- cubic perovskite BaMoO3: r²SCAN volume 13.2 Å³/atom
- Ca2PdAu3Cd2 (No. 156): HSE volume 22.0 Å³/atom
- NiAgSn6 (R-3): PET-OMat-S (machine-learned potential) volume 24.7 Å³/atom
- L12 Mn3Ge: r²SCAN volume 13.5 Å³/atom
- RaAgSCl (No. 129): rSCAN volume 26.7 Å³/atom
- KCN (No. 9), at a pressure of 1.5 GPa: PET-MAD-S 1.6+D3(BJ) (machine-learned potential) volume 20.3 Å³/atom
- Pt2CoRu5Al8 (I4/mmm), -1% biaxial strain in the (100) plane: r²SCAN volume 13.1 Å³/atom
- Ca8Ni3Pt (No. 6): GGA-PBEsol volume 28.1 Å³/atom
- Ca2Pt2Hg (No. 71): HSE volume 22.5 Å³/atom
- LiYRhSb (F-43m): HISS volume 17.8 Å³/atom
- CuAlTe2 (No. 122), ε_biax = -3% in the (001) plane: HSE volume 26.8 Å³/atom
- C4H4N2O3 (No. 2), at a pressure of 1.5 GPa: rVV10 volume 8.4 Å³/atom; vs measured: C4H4N2O3 (P-1) at ambient pressure: volume 9.08 Å³/atom (150 K, diffraction)
- Pt6GaGe (No. 121), ε_biax = +1.6% in the (001) plane: HSE volume 15.2 Å³/atom
- Na3TaSe4 (No. 121): GAM volume 33.8 Å³/atom
- K2Sn4SeS7 (No. 1), ε_biax = +1% in the (010) plane: r²SCAN volume 30.8 Å³/atom
- hcp Hf (P63/mmc): LDA volume 20.9 Å³/atom; vs measured: volume 22.38 Å³/atom (diffraction)
- Pb2MgSe3 (No. 71): PET-OMat-S (machine-learned potential) volume 27.1 Å³/atom
- Na2GaI3 (C2/m), Immm order: GGA-PBEsol volume 33.1 Å³/atom
- LiYbSi (No. 187): r²SCAN volume 20.4 Å³/atom
- V6WFe (No. 38): r²SCAN volume 13.1 Å³/atom
- Fe3Co3Pd4 (No. 156): MACE-MPA-0 (machine-learned potential) volume 13.4 Å³/atom
- Zr2Ir2Al3Ga (No. 8), ε_biax = +1% in the (010) plane: GGA-PBEsol volume 16.8 Å³/atom
- TlAlW2O8 (No. 164): GGA-PBEsol volume 16.5 Å³/atom
- Pd6MnNiS8 (P2/m), -0.5% uniaxial strain along [100]: r²SCAN volume 17.2 Å³/atom